{"compound": "rock-salt NbC", "space_group": "Fm-3m", "method": "WC", "atomic volume [Å³ per atom]": 11.2, "expt.": "volume 11.16 Å³/atom (diffraction)"}
{"compound": "ReO3-type aluminum fluoride", "method": "GGA-PBE", "average electron effective mass [m_0]": 0.54}
{"compound": "ordered In0.5Sc0.5N", "space_group": "Pna2_1", "method": "GGA-PBEsol", "energy per atom referenced to the P3m1 structure [meV per atom]": 0.05}
{"compound": "ordered Ga0.5Al0.5P", "space_group": "P3m1", "system": "uniaxial [11-20] strain of -0.75%", "method": "GFN1-xTB (tight binding)", "strain energy Es [meV per atom]": 0.388, "uniaxial tensile stress (negative in compression) [GPa]": -0.773}
{"compound": "Ga5P2As2Sb", "space_group": "Imm2", "method": "GGA-PBEsol", "directionally averaged hole effective mass (harmonic mean) [m_0]": 0.101, "polycrystalline shear modulus in the Voigt-Reuss-Hill approximation [GPa]": 42.93, "E_VRH [GPa]": 107.0, "Poisson's ratio νH in the Hill approximation": 0.247, "Vickers hardness (empirical model) [GPa]": 6.482}
{"compound": "Rb2Te", "space_group": "P63/mmc", "system": "on the lattice of K2Te", "method": "GW (G₀W₀@PBE)", "calculated minimum direct energy gap [eV]": 3.457}
{"compound": "cubic CaZrO3", "space_group": "Pm-3m", "method": "DFT-LDA", "average electron effective mass [m_0]": 0.50}
{"compound": "In6P5As", "space_group": "Pmm2", "method": "GGA-PBEsol", "remark": "doubtful: it includes the strain energy of another functional's geometry", "E_form [eV/atom]": -0.21}
{"compound": "Ag4OI2", "space_group": "I4/mmm", "system": "keeping the Na4OI2 lattice", "method": "SevenNet-l3i5 (machine-learned potential)", "min. optical phonon freq. at Γ (imag. as negative) [cm⁻¹]": -39.54}
{"compound": "VMoO2", "space_group": "P-3m1", "method": "GGA-PBE", "remark": "doubtful", "E_form [eV/atom]": -1.28}
{"compound": "Ca2GaVO6", "space_group": "P2_1/c", "system": "keeping the Ca2InVO6 lattice", "method": "GGA-PBE", "average nearest-neighbour interatomic distance [Å]": 2.007, "mean distance d_avg of the 4 nearest atoms from the Ga site [Å]": 2.003}
{"compound": "BaMnSb2", "space_group": "I4/mmm", "method": "r²SCAN", "net magnetization [Bohr magnetons per atom]": 0.00}
{"compound": "Ir5Co3Al8", "space_group": "Amm2", "system": "-1% biaxial strain parallel to (100)", "method": "DFT-LDA", "density of electronic states g(E) within roughly 0.4 eV on either side of the Fermi level [states/eV per atom]": 0.291, "strain energy Es [meV per atom]": 2.811, "avg. in-plane stress (+ = tension) [GPa]": -3.833}
{"compound": "ScAl3N4", "space_group": "P3m1", "method": "GGA-PBE", "static εr": 10.4, "expt.": "Sc0.25Al0.75N (alloy, wurtzite, P63mc): static permittivity 22 (film, along c, 300 K, capacitance-voltage)"}
{"compound": "RuNi2Si6", "space_group": "P-3m1", "method": "LAK", "E_form [eV/atom]": -0.20}
{"compound": "NbVW2", "space_group": "C2/m", "method": "GGA-PBE", "remark": "doubtful", "density of electronic states g(E) within roughly 0.4 eV on either side of the Fermi level [states/eV per atom]": 0.790}
{"compound": "Ru4Pt", "space_group": "P-3m1", "system": "-2% biaxial strain parallel to (0001)", "method": "r²SCAN", "unit-cell parameter a [Å]": 2.662, "c lattice constant [Å]": 22.13, "mass density [g cm⁻³]": 14.66, "average nearest-neighbour interatomic distance [Å]": 2.628, "minimum distance from Pt to its nearest neighbors [Å]": 2.662, "longest Pt bond length in the first coordination shell [Å]": 2.943}
{"compound": "Al3In", "space_group": "Pm-3m", "method": "r²SCAN", "density of electronic states g(E) within roughly 0.2 eV on either side of the Fermi level [states/eV per atom]": 0.393, "mean Fermi speed [10⁵ m/s]": 13.23}
{"compound": "δ′-niobium nitride", "space_group": "P6_3/mmc", "system": "uniaxial [1-100] strain of -0.8%", "method": "GGA-PBEsol", "density of electronic states g(E) within roughly 0.2 eV on either side of the Fermi level [states/eV per atom]": 0.296, "mean Fermi speed [10⁵ m/s]": 4.257, "strain energy Es [meV per atom]": 0.593, "uniaxial tensile stress (negative in compression) [GPa]": -2.559}
{"compound": "cubic perovskite LaScO3", "space_group": "Pm-3m", "method": "revTPSS", "remark": "doubtful: it includes the strain energy of another functional's geometry", "E_form [eV/atom]": -3.38}
{"compound": "HfWSi", "space_group": "P3m1", "method": "PET-OMat-S (machine-learned potential)", "atomic volume [Å³ per atom]": 18.0}
{"compound": "CdCuW2O8", "space_group": "P2", "method": "SevenNet-0 (machine-learned potential)", "B0 [GPa]": 80}
{"compound": "BiSbS3", "system": "2D slab", "method": "HSE", "calculated electronic band gap [eV]": 1.41}
{"compound": "Pb3SO6", "space_group": "Cmcm", "method": "rVV10", "remark": "doubtful", "directionally averaged hole effective mass (harmonic mean) [m_0]": 3.677}
{"compound": "ScAl3C3", "space_group": "P6_3/mmc", "system": "+0.75% biaxial strain parallel to (0001)", "method": "HSEsol", "calculated electronic band gap [eV]": 0.64}
{"compound": "α-silicon nitride", "system": "-3.6% biaxial strain parallel to (0001)", "method": "GGA-PBEsol", "static εr": 8.3, "expt.": "unstrained Si3N4 (α, P31c): static permittivity 7.68 (CVD, at 35 GHz, density 3.15 g/cm3)"}
{"compound": "WTiN2", "space_group": "P-3m1", "system": "keeping the WMoN2 lattice", "method": "DFT-LDA", "density of electronic states g(E) within roughly 0.2 eV on either side of the Fermi level [states/eV per atom]": 0.215, "mean Fermi speed [10⁵ m/s]": 4.059}
{"compound": "alpha-SnCN2H5I3", "space_group": "Amm2", "system": "+3% uniaxial strain along [010]", "method": "r²SCAN", "calculated electronic band gap [eV]": 0.96}
{"compound": "Cd4S3Te", "space_group": "Amm2", "system": "+2% biaxial strain in the (010) plane", "method": "GGA-PBE", "calculated electronic band gap [eV]": 0.28}
{"compound": "GaAlPSb", "space_group": "Pmm2", "system": "under biaxial strain of +2% in the (010) plane, other dimensions fixed", "method": "r²SCAN", "calculated minimum direct energy gap [eV]": 0.546}
{"compound": "PbSnO2", "system": "sheet", "method": "DFT-LDA", "remark": "doubtful", "electron affinity [eV]": 3.11}
{"compound": "Pb2ZrHfO6", "space_group": "R3m", "method": "HSE06@PBE", "calculated electronic band gap [eV]": 4.12}